DFT results

## MgAlSiN3 (P21)
evGW0@r²SCAN results
calculated band gap: 6.25 eV

## ZrTi3C2 (#6)
r²SCAN+SOC results
energy of formation: -0.75 eV/atom

## MoVSi (P4/nmm)
r2SCAN results
energy of formation: -0.41 eV/atom

## 2H-WS2, -2% (0001) biaxial strain
PET-OMAD-S+D3(BJ) (machine-learned potential) results
volume: 16.0 Å³/atom
experimental value: unstrained WS2 (P63/mmc): volume 17.68 Å³/atom (diffraction)

## Sb3AsN4O4 (#1)
HSE06 results
mean electron mass: 0.49 m_e

## YAgSSe (#35), +2.25% axial strain in the [010] direction
r²SCAN+D3(BJ)-ATM results
remark: without LO-TO splitting
top optical phonon: 309 cm-1

## AlCoB (#129)
AM05 results
calculated band gap: 0.00 eV

## Sr3ZnN2O (P4/mmm)
LDA results
mean electron mass: 0.30 m_e

## Rb2CdThSe4 (#10)
PBEsol results
volume: 30.5 Å³/atom

## Z-phase TaCrN, +1% (100) biaxial strain, out-of-plane dimension fixed
MACE-MPA-0 (machine-learned potential) results
lowest optical phonon at the zone centre (negative if imaginary): 72.06 cm⁻¹

## NaMg4SbBi2 (P4/mmm)
LDA results
calculated smallest direct gap: 0.243 eV

## Eu2O2Se (P-3m1), -3% uniaxial strain along [11-20], other dimensions held
PBEsol results
mean distance to the nearest neighbour: 2.407 Å
shortest distance from Eu to its first shell of neighbours: 2.266 Å
longest distance from Eu to its first shell of neighbours: 2.332 Å